Formula & Space group & Case & Method & Result & expt. \\
\hline
orthorhombic WNb intermetallic & Cmmm, #65 & (010) face, 4.6 Å thick film & DFT-r2SCAN & work function Φ 4.61 eV & - \\
M-YTaO4 & C2/c, #15 & - & r²SCAN+D3(BJ)-ATM & E_form -3.59 eV per atom & formation enthalpy -3.571 eV/atom (powder, 298 K, oxide melt solution calorimetry) \\
tetragonal Na2Al2SiGe & P4mm, #99 & Zr_Na center (next to 4 Al, 4 Ge, 4 Na and 1 Si), substituted fraction x = 1/8 & DFT-PBEsol & D(E) averaged from about 0.4 eV below to about 0.4 eV above E_F 0.323 states/eV per atom & - \\
hexagonal niobium selenide NbSe2 & P63/mmc, #194 & - & DFT-r2SCAN & D(E) averaged from about 0.2 eV below to about 0.2 eV above E_F 0.834 states/eV per atom & - \\
ZnSnO3 & C2/m & (001) surface, 17.6 Å film & DFT-PBE & electron affinity χ 6.59 eV & - \\
antifluorite K2O & - & (110) face, 4.5 Å thick film & r²SCAN+D3(BJ)-ATM & VBM depth below vacuum 2.26 eV & - \\
cubic CaHF & F-43m, #216 & - & PET-MAD-S 1.6 (machine-learned potential) & V/N 13.3 Å³/atom & - \\
trigonal zirconium tantalum carbide ZrTa5C6 & P-3m1, #164 & V_Ta^0 center (site 1 of 3), 48-atom host supercell, chemical potentials taken from the elemental phases & r²SCAN+D3(BJ) & E_form 5.69 eV & - \\
orthorhombic MgAu2SiS4 & Pmn21, #31 & sheet, number of layers: 1 & DFT (LDA) & VBM depth below vacuum 5.59 eV & - \\
orthorhombic PdAuSn8 intermetallic & C222, #21 & (010) face, 17.4 Å thick film & DFT-PBEsol & average nearest-neighbor distance 2.771 Å; distance between the top and bottom atomic planes of the slab 14.28 Å; minimum interatomic distance 2.723 Å & - \\
orthorhombic Cd2HgSTe2 & Imm2, #44 & (010) face, 8.9 Å thick film & PET-MAD-S 1.6 (machine-learned potential) & surface formation energy 0.25 J/m² & - \\
orthorhombic cadmium tin oxide CdSn3O4 & Amm2, #38 & - & DFT-r2SCAN & D(E) averaged from about 0.2 eV below to about 0.2 eV above E_F 0.024 states/eV per atom & - \\
NbWMo & - & (010) film, about 9 Å thick (on the ordered crystal's own axes), with Si for the outermost Mo & DFT-PBE & average nearest-neighbor distance 2.683 Å; distance between the outermost atomic planes 6.974 Å; nearest-neighbour separation between a substitutional atom and the host film 2.610 Å & - \\
Hf2Zr2TaNbN6 & Amm2 & - & r²SCAN+SOC & D(E) averaged from about 0.4 eV below to about 0.4 eV above E_F 0.318 states/eV per atom & - \\
tetragonal Cs2Li2BrCl3 & P-4m2, #115 & - & revPBE+D3(BJ) & K_0 17 GPa & - \\
tetragonal copper arsenide Cu2As & P4/nmm, #129 & (001) face, 11.9 Å thick film & revPBE & D(E) averaged from about 0.2 eV below to about 0.2 eV above E_F 0.420 states/eV per atom & - \\